Calculated properties

Q: What does r2SCAN+U give for ThTiO4 (I41/amd, no. 141)?
A: The bulk elastic modulus is 165 GPa.

Task: estimate the r2SCANh result for LiVO3 (R3c, no. 161).
Answer: cell volume per atom 9.3 Å³ per atom

Task: estimate the r2SCAN+rVV10 result for FeTe2 (Pa-3).
Answer: magnetic moment 0.00 μB/atom

Q: What does r2SCAN+rVV10 give for Be2HgP2 (P-3m1, no. 164)?
A: The magnetic moment is 0.00 μB/atom.

Q: What does r2SCAN meta-GGA give for Pa2BeB10 (Pbam, no. 55)?
A: The cell volume per atom is 9.4 Å³ per atom.

Q: What does GGA-PBEsol give for HfTiNb2C2N2 (P4/mmm, no. 123)?
A: The modulus of rigidity is 195 GPa and the modulus of elasticity is 481 GPa.

Task: estimate the r2SCAN meta-GGA result for the (21-31) surface of Lu3InO6 (R-3).
Answer: γ_surf 1.42 J m⁻²

Task: estimate the r2SCAN meta-GGA result for Os7RhSi8 (R3, no. 146).
Answer: formation energy per atom -0.40 eV/atom

Q: What does r2SCANh give for ZnTi3O7 (R3)?
A: The formation energy per atom is -3.06 eV/atom.

Q: What does r2SCAN meta-GGA give for Pd2CuZn2Al (P4/mmm, no. 123)?
A: The formation energy per atom is -0.54 eV/atom.

Q: What does r2SCAN+rVV10 give for Ba2BiO (Fd-3m)?
A: The bulk elastic modulus is 44 GPa.

Task: estimate the r2SCAN meta-GGA result for the (100) surface of orthorhombic Y2W3O12 (Pbcn).
Answer: IP 8.17 eV

Task: estimate the r2SCAN meta-GGA result for Mg6Hf2N6ClF (Fm-3m, no. 225).
Answer: cell volume per atom 11.2 Å³ per atom

Q: What does r2SCAN+rVV10 give for OsW2Te4 (P-1, no. 2)?
A: The bulk elastic modulus is 51 GPa.

Task: estimate the r2SCAN meta-GGA result for La2NiCu3Si4 (P-4m2, no. 115).
Answer: ratio of the second-largest to the largest principal plasma energy 0.93, solar absorptance αs (flat surface) 47 %, T_vis (daylight, 10 nm thick film) 32 %, −ε1/ε2 at 633 nm 0.00, reflectivity at 633 nm 48 % and ΔR between polarizations at 633 nm 0 points

Q: What does r2SCAN meta-GGA give for Ho6PoO12 (R-3, no. 148)?
A: The cell volume per atom is 13.7 Å³ per atom.

Task: estimate the r2SCAN meta-GGA result for K3Y2ScS6 (C2/m, no. 12).
Answer: magnetic moment 0.00 μB/atom

Q: What does r2SCAN+rVV10 give for CaCd2Sb2 (P-3m1, no. 164) (temperature: 300)?
A: The phonon thermal conductivity along the c axis at 300 K from r2SCAN Boltzmann transport calculations is 1.77 W/(m·K).
As measured, it has a thermal conductivity of 1.06 W/(m K) (295 K, less the electrons' part, measured total less a negligible Wiedemann-Franz part).

Q: What does r2SCAN meta-GGA give for ScW2C3 (C2/m)?
A: The cell volume per atom is 10.8 Å³ per atom.

Task: estimate the r2SCAN, for the best-conducting or the mean polarisation result for NiBeSi (Pnma, no. 62) (remark: above a zero of ε1 at 1.14 eV that is too damped to count).
Answer: first plasmon energy Ep (best-conducting or mean polarisation) 20.60 eV

Q: What does r2SCAN meta-GGA give for CuZnSe2 (P-4m2, no. 115)?
A: The magnetic moment is 0.00 μB/atom.

Task: estimate the r2SCAN+rVV10 result for Ba6SrBi3F8 (P4/mmm, no. 123).
Answer: formation energy per atom -3.18 eV/atom

Task: estimate the r2SCAN meta-GGA result for Ca2AgO3 (P-1, no. 2).
Answer: magnetic moment 0.00 μB/atom

Q: What does r2SCAN meta-GGA give for cotunnite-type ZrO2(101) (Pnma, no. 62)?
A: The γ_surf is 1.38 J m⁻².
When ZrO2 (monoclinic, P21/c) is measured, the mean surface energy is 1.9 J/m² (surface enthalpy, derived from calorimetric data).